DFT results

- Ga3Al2P2As3 in No. 160: PBE calculated smallest direct gap 0.914 eV
- Ta2V2Rh3Pd9 in No. 187: PBE lattice parameter a 5.537 angstrom, unit cell dimension c 9.031 angstrom
- Ga4AlP5 in No. 8, ε_biax = +2% in the (001) plane: PBEsol calculated smallest direct gap 1.377 eV
- 6H-carborundum in No. 186, initialized in form 2 of P63mc: r2SCAN+D3(BJ) calculated energy gap 2.40 eV; vs expt.: band gap = 3.02 eV (6-layer polytype, optical)
- diamond cubic Si in Fd-3m, at 1.5 GPa: PET-OMAD-S (machine-learned potential) average volume per atom 19.7 Å³/atom; vs expt.: Si (Fd-3m) at ambient pressure: volume = 20.02 Å³/atom (298 K, diffraction)
- Sc2InN3 in No. 164: PBEsol elastic modulus C33 384.9 GPa, elastic modulus C44 102.6 GPa
- gallium sesquioxide in No. 206, under 20 GPa pressure: PBE average volume per atom 9.5 Å³/atom; vs expt.: Ga2O3 (C2/m) at ambient pressure: volume = 10.44 Å³/atom (273 K, diffraction)
- copper gallium ditelluride in No. 123: PBE formation enthalpy -0.07 eV per atom; vs expt.: CuGaTe2 (I-42d): formation enthalpy = -168.2 kJ/mol
- CaCl2 in Fm-3m, +1% biaxial strain in the (001) plane: PBEsol volumetric mass density 2.495 g/cm3, mean nearest-neighbour distance 2.884 angstrom, shortest center-to-vertex distance in the Cl coordination polyhedron 2.884 angstrom, longest center-to-vertex distance in the Cl coordination polyhedron 2.884 angstrom, strain component in the direction normal to (001) -0.357 %; vs expt.: unstrained CaCl2 (Pnnm): density = 2.15 g/cm³ (given as specific gravity)
- Ga2SeS in P3m1, P3m1 order with 17% unlike pairs: PET-OMat-S+D3(BJ) (machine-learned potential) average volume per atom 22.9 Å³/atom
- Co3NiSi4 in No. 146, -1.5% strain applied along the [1-100] axis: GFN1-xTB (tight binding) average volume per atom 11.6 Å³/atom
- SmFe6Ga6 in No. 71: PBE lattice parameter a 5.041 angstrom, cell length b 8.558 angstrom, unit cell dimension c 8.687 angstrom
- Cd4SnS3Te2 in No. 107: PET-OMat-S (machine-learned potential) (remark: without LO-TO splitting) ω_max(Γ) 283 1/cm
- indium metaphosphate in No. 9, ε_biax = -0.5% in the (001) plane: PBE average volume per atom 13.8 Å³/atom; vs expt.: unstrained InP3O9 (Cc): volume = 13.12 Å³/atom (diffraction)
- TaMoN2 in No. 164: PBEsol formation enthalpy -0.89 eV per atom
- aluminium antimonide in No. 216, ε_biax = +3% in the (001) plane: r2SCAN average volume per atom 30.3 Å³/atom; vs expt.: unstrained AlSb (F-43m): volume = 28.86 Å³/atom (diffraction)
- Ga2AlN3 in No. 186: PBEsol calculated energy gap 2.50 eV; vs expt.: Ga2AlN3 (alloy, P63mc): band gap = 4.09 eV (film, photoluminescence peak)
- InAlO3 in R32, -0.5% biaxial strain in the (0001) plane: revPBE+D3(BJ) conduction-band effective mass 0.27 m_e
- SiO2 in Ima2: HSE06@PBE calculated energy gap 7.44 eV; vs expt.: SiO2 (quartz, P3121): band gap = 9.0 eV (approximate)
- silver copper selenide in No. 63: mBJ m_h* (harmonic average over directions) 0.481 m_e
- Zn4SeTe3 in No. 121: r2SCAN average volume per atom 27.0 Å³/atom
- Fe3GeO5 in Pmn21: PBE+U average volume per atom 12.2 Å³/atom
- Pd8In2Se in P4/mmm: PET-OMat-S (machine-learned potential) formation enthalpy -0.40 eV per atom
- NiRu in No. 123, at the lattice parameters of NiFe: WC density of electronic states g(E) within roughly 0.2 eV on either side of the Fermi level 1.133 states/eV per atom, avg. Fermi velocity v_F 4.373 10⁵ m/s, maximum atom-resolved spin moment 0.000 Bohr magnetons